Simulation summary

compound	space group	case	theory	remark	result	expt.
Fe6Mn	C2/m	-	MEAM (force field)	not the ground state	lowest zone-center optical phonon frequency (negative if imaginary) 85.46 cm-1	-
ReMoTiSe6	P3m1	-	PBEsol+SOC	-	computed VBM–CBM gap 0.00 eV	-
Ni2CoFe3	C2/m	-	SevenNet-0 (machine-learned potential)	without LO-TO splitting	highest phonon wavenumber at q = 0 (without LO–TO splitting) 267 cm-1	-
TiLiNaTeO6	R3	-	DD-PBE0	-	computed VBM–CBM gap 5.54 eV	-
B2 strontia	-	20 GPa	PBEsol	-	volume 12.7 Å3/atom	SrO (Fm-3m) at ambient pressure: volume 17.01 Å³/atom (diffraction)
Al2Mo5Ti	P-4m2	-	EAM (force field)	-	volume 16.7 Å3/atom	-
HfMoCN	R3m	-	WC	doubtful: it includes the strain energy of another functional's geometry	formation energy per atom -0.99 eV atom⁻¹	-
B2 CoFe	-	-	SCAN+rVV10	-	density of electronic states g(E) within roughly 0.4 eV on either side of the Fermi level 0.464 states/eV per atom; spin polarization near E_F -42.00 %; largest atomic spin magnetic moment 2.982 μ_B	ordered moment 3.05 μB (ordered CsCl type, for Fe, approximate)
CdAgCsTe2	I-4m2	-	PBEsol	-	formation energy per atom -0.57 eV atom⁻¹	-
MgRh6Pt	C2/m	-	OFR2	doubtful: the average over energy may be far from the value at the Fermi level itself, and can even change the other way	density of electronic states g(E) within roughly 0.2 eV on either side of the Fermi level 1.165 states/eV per atom	-
TiAl2	I41/amd	-	rMS-RPBEl	-	density of electronic states g(E) within roughly 0.4 eV on either side of the Fermi level 0.435 states/eV per atom	-
indium disilicate	P2_1/m	-	PBEsol	doubtful	orientationally averaged effective hole mass (harmonic average) 3.770 m_e	-
Nb10Ta	C2/m	ε_biax = +0.5% in the (001) plane	PET-OMat-S (machine-learned potential)	-	volume 18.3 Å3/atom	-
AlGa3Se2S2	P3m1	[1-100] axis strained uniaxially by +2.4%	SevenNet-l3i5+D3(BJ) (machine-learned potential)	-	volume 23.4 Å3/atom	-
InNbO4	P2/c	+0.5% uniaxial strain along [010]	HSE06	-	computed lowest direct band-gap energy E_dir 4.926 eV; median optical excitation energy 8.846 eV	-
NiGa2	P4/mmm	-	r2SCAN	-	formation energy per atom -0.28 eV atom⁻¹	-
CoLiCs2C6N6	Fm-3m	-	LDA	doubtful	average electron effective mass 6.36 m_e	-
V3PbC	Cmcm	at 8 GPa	PBEsol	-	density of electronic states g(E) within roughly 0.2 eV on either side of the Fermi level 0.711 states/eV per atom	-
Zr2ZnN	Cmcm	-	PBEsol	without LO-TO splitting	highest phonon wavenumber at q = 0 (without LO–TO splitting) 549 cm-1	-
Hg3SnPb2As3Sb3	Cm	-	r²SCAN+SOC	doubtful: it includes the strain energy of another functional's geometry	formation energy per atom 0.04 eV atom⁻¹	-
SnGeSc4S8	R3m	-	PBEsol	-	volume 22.6 Å3/atom	-
Zn2Ti2SnO8	C2/m	-	r2SCAN	-	computed lowest direct band-gap energy E_dir 2.938 eV	-
CuScS2	R-3m	-	SevenNet-0 (machine-learned potential)	-	Voigt–Reuss–Hill shear modulus 13.58 GPa; Hill-averaged Young's modulus 37.97 GPa; C11 78.48 GPa; C12 29.21 GPa; C13 51.09 GPa; C33 216.6 GPa	-
ordered Mg0.5Cd0.5Te	Amm2	[010] axis strained uniaxially by +3%	HSE06	-	computed VBM–CBM gap 2.09 eV	-
Zr2HfC2	P3m1	-	r2SCAN	-	density of electronic states g(E) within roughly 0.2 eV on either side of the Fermi level 0.229 states/eV per atom	-
C20H14N4	P-1	1.5 GPa	GW (G₀W₀@r²SCAN)	-	computed VBM–CBM gap 3.56 eV	-
Ag3Sc	P4/nmm	-	PBEsol	-	density of electronic states g(E) within roughly 0.2 eV on either side of the Fermi level 0.810 states/eV per atom	-
Fe2AlGe	P4/mmm	P4/mmm order with 67% unlike pairs	vdW-DF2	-	net spin moment 0.00 μB per atom	-
indium(III) oxide	C2/m	cell parameters taken from Sc2O3	HSE06	-	computed lowest direct band-gap energy E_dir 2.884 eV	unstrained In2O3 (Ia-3): optical gap 3.7 eV (roughly, the onset of strong absorption, above a weak onset, at an unstated temperature)
Y3N2	R-3m	-	r2SCAN	-	density of electronic states g(E) within roughly 0.2 eV on either side of the Fermi level 0.581 states/eV per atom	-
FeTi3Te6	R-3	-	LDA	-	formation energy per atom -0.61 eV atom⁻¹	-
MgBeZn2Se4	I-42m	-	rMS-RPBEl	-	average electron effective mass 0.17 m_e	-